| compound | space group | case | functional | remark | computed min. direct gap [eV] | measured |
|---|---|---|---|---|---|---|
| BaGeO3 | Amm2 | on the lattice of BaSiO3 | GW (G0W0@PBEsol) | - | 4.133 | - |
| SnSi11 | Cm | - | DFT (PBE) | - | 0.357 | - |
| Mg2TiGeO6 | R3, rhombohedral | keeping the Mg2SnGeO6 lattice | B3LYP+D3(BJ) | - | 4.935 | - |
| β-quartz silicon dioxide | - | - | PW91 | - | 5.691 | SiO2 (P42/mnm): optical gap 8.75 eV (single crystal, 290 K, optical absorption threshold) |
| ordered Zn0.5Cd0.5SnO3 | R3, rhombohedral | - | DFT (PBEsol) | - | 1.098 | - |
| Sc2SeTe2 | - | sheet | LDA+SOC | doubtful: the gap is so narrow that the bands may be crossed or inverted | 0.712 | - |
| lanthanum scandium fluoride LaScF6 | P2/m, monoclinic | keeping the LaLuF6 lattice | PBE0 | - | 7.850 | - |
| hexagonal caesium cadmium bromide | - | - | LAK | - | 3.619 | optical gap 4.1 eV (experimental value quoted from earlier work) |
| HfSi2N4 | R3m, rhombohedral | keeping the GeSi2N4 lattice | r2SCAN+rVV10 | - | 2.875 | - |
| ordered Hf0.5Zr0.5O2 | R-3m, rhombohedral | - | HSE06 hybrid DFT | - | 5.271 | - |
| silver(I) carbonate (Ag2CO3) | C2/m, monoclinic | keeping the Na2CO3 lattice | HSE06@PBE | - | 2.464 | - |
| hafnium disulphide (HfS2) | - | sheet | DFT (PBE) | - | 2.076 | - |
| tetragonal barium titanium oxide | P4mm, tetragonal | keeping the PbTiO3 lattice | GW (G0W0@PBE) | - | 4.173 | unstrained BaTiO3 (tetragonal, P4mm): smallest direct gap 3.13 eV (single crystal, 298 K, from k^2 extrapolation, optical absorption edge) |
| ordered Sn0.5Si0.5S0.5Se1.5 | - | sheet, keeping the SnGeSSe3 lattice | HSE06 hybrid DFT | - | 1.344 | - |
| KI | - | sheet, on the lattice of TlI | HSEsol | - | 5.109 | - |
| HfZrS4 | P-4m2 | - | HSE06@PBE | - | 1.923 | - |
| Zr3Si3N8 | C2, monoclinic | 8 GPa | r2SCAN meta-GGA | - | 1.919 | - |
| thallous iodide (TlI) | Cmcm, orthorhombic | - | rev-vdW-DF2 | - | 1.994 | band gap 2.8 eV |
| Cd3S2Se | P3m1 | +2% uniaxial strain along [0001] | DFT (PBE) | - | 0.592 | - |
| InBN2 | P-62m, hexagonal | - | GW (G0W0@PBE) | - | 2.066 | - |
| indium gallium nitride In2GaN3 | Cm, monoclinic | ε_[001] = -2.4%, uniaxial | r2SCAN+D4 | - | 0.427 | - |
| WS2 | - | sheet | DFT-LDA | - | 1.998 | - |
| β-lutetium disilicate | - | - | DFT (PBE) | - | 4.675 | optical gap 7.15 eV (10 K, exciton peak in synchrotron VUV luminescence excitation) |
| Te4Se5 | P1, triclinic | +1.5% biaxial (100) strain at constant perpendicular cell length | mBJ | - | 0.249 | - |
| ordered Hf0.5Ti0.5Sn0.5Si0.5O4 | I-4m2, tetragonal | 12 GPa | PW91 | - | 3.084 | - |
| zinc aluminum sulfide (ZnAl2S4) | - | sheet | HSE06@PBE | - | 2.846 | - |
| ordered In0.2Al0.8P0.4As0.6 | R3m, rhombohedral | uniaxial ε_[0001] = +2%, ε_⊥ = 0 | DFT (PBEsol) | - | 0.919 | - |
| ordered Ge0.25Si0.75 | P2_1/m, monoclinic | 3 GPa | GFN1-xTB (tight binding) | doubtful: the gap is so narrow that the bands may be crossed or inverted | 0.037 | - |
| TiSi2O6 | C222, orthorhombic | - | PW91 | - | 4.094 | - |
| tin tungsten oxide SnWO5 | Pm, monoclinic | under +5.4% shear between [100] and [010] | DFT-LDA | doubtful: the cells may differ in a second way, such as a distortion that only some of them made, so their differences needn't come from the stated change | 1.081 | - |
| sodium niobium selenide NaNbSe2 | P6_3/mmc, hexagonal | - | r2SCAN meta-GGA | - | 1.389 | - |
| cesium yttrium oxide CsYO2 | P6_3/mmc, hexagonal | 3 GPa | DFT (PBEsol) | - | 3.051 | - |